DFT results

compound  symmetry  case  theory  result  observed
SrAg2Ge2  I4/mmm, #139  -  r2SCAN meta-GGA  crystallographic density D_x 6.931 g/cm^3; avg. NN distance r_NN 2.726 Å; a 4.457 Å; lattice parameter c 10.82 Å; mean Ag-site bond distance (CN = 4) 2.675 Å  a = 4.45, c = 10.85 Å (ThCr2Si2 type)
ordered Sn0.5Si0.5S2  I-4, #82  -  r2SCAN meta-GGA  crystallographic density D_x 2.985 g/cm^3; avg. NN distance r_NN 2.178 Å; a 5.760 Å; lattice parameter c 9.224 Å; mean Sn-site bond distance (CN = 4) 2.423 Å  -
Au3AsS4  Pmn21, #31  -  r2SCAN meta-GGA  crystallographic density D_x 6.444 g/cm^3; avg. NN distance r_NN 2.316 Å; a 7.554 Å; length of lattice vector b 8.848 Å; lattice parameter c 6.124 Å; mean Au-site bond distance (CN = 4) 2.512 Å  -
NaAlSnTeSe3  P1, #1  -  r2SCAN meta-GGA  crystallographic density D_x 4.003 g/cm^3; avg. NN distance r_NN 2.521 Å; a 6.518 Å; length of lattice vector b 6.716 Å; lattice parameter c 6.845 Å; average bond length from Se to its 2 closest atoms 2.472 Å  -
Ba2Ga  I4/mmm, #139  -  DFT (PBEsol)  crystallographic density D_x 4.742 g/cm^3; avg. NN distance r_NN 3.412 Å; a 4.084 Å; lattice parameter c 14.46 Å; mean Ga-site bond distance (CN = 8) 3.412 Å  -
Na2LaBiS4  P2/m  -  r2SCAN meta-GGA  crystallographic density D_x 4.383 g/cm^3; avg. NN distance r_NN 2.877 Å; a 7.093 Å; length of lattice vector b 4.139 Å; lattice parameter c 7.155 Å; β (conventional cell) 109.7 °  -
Ca2HfZrN4  P2/m, #10  -  HSE06 hybrid DFT  crystallographic density D_x 6.439 g/cm^3; avg. NN distance r_NN 2.300 Å; a 5.697 Å; length of lattice vector b 3.289 Å; lattice parameter c 5.901 Å; β (conventional cell) 108.8 °  -
CaAg  Cmcm, #63  -  r2SCAN meta-GGA  crystallographic density D_x 4.580 g/cm^3; avg. NN distance r_NN 3.009 Å; a 4.130 Å; length of lattice vector b 11.26 Å; lattice parameter c 4.612 Å; mean Ag-site bond distance (CN = 9) 3.112 Å  a = 4.08, b = 11.48, c = 4.65 Å (diffraction, on the paper's own axes)
MoPtS2Te2  P3m1, #156  -  rVV10  crystallographic density D_x 7.025 g/cm^3; avg. NN distance r_NN 2.624 Å; a 3.820 Å; lattice parameter c 11.42 Å; mean Mo-site bond distance (CN = 6) 2.544 Å  -
Sr4Sc4InGa3  I4mm  -  r2SCAN meta-GGA  crystallographic density D_x 3.988 g/cm^3; avg. NN distance r_NN 2.983 Å; a 6.957 Å; lattice parameter c 14.70 Å; average bond length from In to its 4 closest atoms 2.944 Å; average bond length from Ga to its 4 closest atoms 2.818 Å  -
Nb3Mo3NiAl  Pmm2, #25  -  DFT (PBEsol)  crystallographic density D_x 8.779 g/cm^3; avg. NN distance r_NN 2.541 Å; a 4.950 Å; length of lattice vector b 4.995 Å; lattice parameter c 4.989 Å; mean Ni-site bond distance (CN = 12) 2.779 Å  -
CaTlN  P4/nmm, #129  -  r2SCAN meta-GGA  crystallographic density D_x 7.400 g/cm^3; avg. NN distance r_NN 2.227 Å; a 3.692 Å; lattice parameter c 8.512 Å; average distance from the Tl site to its first coordination shell 2.164 Å  -
Zr2Au3In2  R-3m, #166  -  r2SCAN meta-GGA  crystallographic density D_x 11.02 g/cm^3; avg. NN distance r_NN 2.855 Å; a 4.592 Å; lattice parameter c 24.83 Å; average distance from the Au site to its first coordination shell 3.096 Å  -
Li2ThBr2I4  C2/m, #12  -  r2SCAN meta-GGA  crystallographic density D_x 4.006 g/cm^3; avg. NN distance r_NN 2.736 Å; a 13.54 Å; length of lattice vector b 8.331 Å; lattice parameter c 7.197 Å; β (conventional cell) 111.2 °  -
AgGeSiAsP2  P1  -  DFT (PBEsol)  crystallographic density D_x 4.614 g/cm^3; avg. NN distance r_NN 2.311 Å; a 6.725 Å; length of lattice vector b 6.734 Å; lattice parameter c 6.795 Å; average bond length from P to its 4 closest atoms 2.349 Å  -
FeBi2  Pnnm  -  r2SCAN meta-GGA  crystallographic density D_x 10.38 g/cm^3; avg. NN distance r_NN 2.736 Å; a 5.906 Å; length of lattice vector b 6.885 Å; lattice parameter c 3.730 Å; mean Bi-site bond distance (CN = 4) 2.833 Å  -
Cd2SnGeBr8  P-1  -  r2SCAN+rVV10  crystallographic density D_x 4.836 g/cm^3; avg. NN distance r_NN 2.807 Å; a 7.494 Å; length of lattice vector b 7.520 Å; lattice parameter c 8.118 Å; average bond length from Ge to its 6 closest atoms 2.829 Å  -
AlPbP  P3m1, #156  -  r2SCAN meta-GGA  crystallographic density D_x 5.687 g/cm^3; avg. NN distance r_NN 2.493 Å; a 3.779 Å; lattice parameter c 12.52 Å; mean Pb-site bond distance (CN = 4) 3.399 Å  -
Y3InN  Pm-3m, #221  +2.25% biaxial strain parallel to (001)  r2SCAN meta-GGA  crystallographic density D_x 5.705 g/cm^3; avg. NN distance r_NN 2.620 Å; shortest Y–neighbor distance in the first coordination shell 2.380 Å; longest Y–neighbour distance in the first coordination sphere 2.459 Å; lattice strain Δd/d_0 of the (001) planes -1.043 %  -
TaZrTi2N4  Pmm2  -  r2SCAN meta-GGA  crystallographic density D_x 8.445 g/cm^3; avg. NN distance r_NN 2.159 Å; a 3.009 Å; length of lattice vector b 5.303 Å; lattice parameter c 5.225 Å; mean Ta-site bond distance (CN = 6) 2.190 Å  -
CdHfO3  Cmcm, #63  -  HSE06 hybrid DFT  crystallographic density D_x 9.149 g/cm^3; avg. NN distance r_NN 2.130 Å; a 3.134 Å; length of lattice vector b 10.20 Å; lattice parameter c 7.698 Å; mean Cd-site bond distance (CN = 8) 2.492 Å  -
BaAgSb  P63/mmc, #194  -  r2SCAN meta-GGA  crystallographic density D_x 6.385 g/cm^3; avg. NN distance r_NN 3.087 Å; a 4.861 Å; lattice parameter c 9.326 Å; mean Ba-site bond distance (CN = 14) 3.794 Å  a = 4.837, c = 9.177 Å (diffraction)
TiAs2O6Br2  P-3, #147  -  rVV10  crystallographic density D_x 3.993 g/cm^3; avg. NN distance r_NN 1.849 Å; a 5.532 Å; lattice parameter c 7.116 Å; average distance from the Br site to its first coordination shell 2.336 Å  -
Ta3ZrN4  P-6m2  -  r2SCAN meta-GGA  crystallographic density D_x 12.90 g/cm^3; avg. NN distance r_NN 2.225 Å; a 2.974 Å; lattice parameter c 11.60 Å; mean Zr-site bond distance (CN = 6) 2.317 Å  -